Simulation summary

crystal  space group  system  theory  remark  mean atomic volume [Å³/atom]  measured
cubic aluminum antimonide  -  uniaxial strain ∥ [111]: -1%  GGA-PBE  -  30.1  unstrained AlSb (F-43m): volume 28.86 Å³/atom (diffraction)
cristobalite-type boron arsenate  I4̄  -  LDA  -  11.0  volume 11.26 Å³/atom (diffraction)
GeN₄Sn₂  I4̄2d  under 8 GPa pressure  GGA-PBE  -  12.4  -
Ge₄S₇Se  R3m  -  BLYP  -  22.6  -
Mo₂PdPt₃  Pmm2  (001)-plane biaxial strain: +2%  EAM (force field)  -  15.7  -
FeS₈Ti₄  C2/m  under 5 GPa pressure  GFN1-xTB (tight binding)  doubtful: it relaxed to a cell whose proportions differ from the given one's by over 8%  15.2  FeS8Ti4 (C2/m) at ambient pressure: volume 17.82 Å³/atom (diffraction)
Al₆TaTi  P4/mmm  (001)-plane biaxial strain: +0.5%  PET-MAD-S 1.6 (machine-learned potential)  -  15.7  -
AuPdSn₈  C222  (010)-plane biaxial strain: -0.8%  rSCAN  -  24.6  -
Cd₄SeTe₃  P3m1  -  Stillinger-Weber (force field)  -  32.3  -
Sb₂Sc₃W₃  Amm2  under 2 GPa pressure  GGA-PBE  -  18.9  -
Ag₂Cl₆LiSc  Fm3̄m  under 4.5 GPa pressure  MACE-MPA-0 (machine-learned potential)  -  21.3  -
zirconium silicate  P4/nbm  -  GGA-PBEsol  -  9.7  ZrSiO4 (I41/amd): volume 10.86 Å³/atom (diffraction)